DFT results

At the r²SCAN+rVV10 level, Au1 Te5 Y6 (#12) shows a colour CIELAB (L*) of 60, a colour CIELAB (a*) of 6, a colour CIELAB (b*) of 7 and a colour CIELAB (C*) of 9.
At the r²SCAN+rVV10 level, arsenic pentafluoride (#194) shows a nearest neighbours (As–F) of 1.68 Å.
According to r²SCAN, Au2 Ca6 In1 (#71) has a volume of 30.7 Å³/atom.
At the r²SCAN+rVV10 level, CH3NdO7S (P43) (remark: 4f levels left out) shows an energy above hull of 34 meV/atom and a density of 3.68 g/cm³.
At the r²SCAN+U level, Ag3 F6 Mn1 (#14) shows an energy above hull of 8 meV/atom and a density of 5.91 g/cm³.
At the r²SCAN level, Fe1 Ge3 Mn2 (#65) shows an interband ε2 (0.5 eV) of 26, an interband ε2 (0.75 eV) of 22, an interband ε2 (1 eV) of 19, an interband ε2 (1.25 eV) of 18, an interband ε2 (1.5 eV) of 18 and an interband ε2 (2 eV) of 23.
According to r²SCAN+rVV10, KHgTlTe (F-43m) has a calculated band gap of 1.45 eV.
According to r²SCAN, La2 O6 Pd1 Rh1 (#12) has a magnetic moment of 0.00 μB/atom.
At the r²SCAN+rVV10 level, Cs3KTh2Se6 (C2/m) shows a mean Bader charge (Cs) of 0.78 e, a mean Bader charge (K) of 0.79 e, a mean Bader charge (Th) of 2.24 e and a mean Bader charge (Se) of -1.27 e.
At the r²SCAN+rVV10 level, C3H8ON2 (#18) shows a volume of 8.0 Å³/atom. Experiment gives it a volume of 8.77 Å³/atom (150 K, diffraction).
At the r²SCAN+rVV10 level, KNaRuBr6 (P312) shows a hole mass (in the ab plane) of 4.9 m_e and a hole mass (along c) of 5.6 m_e.
According to r²SCAN, As6 Co1 Fe1 (#12) has a states at the Fermi level of 0.033 per eV per atom.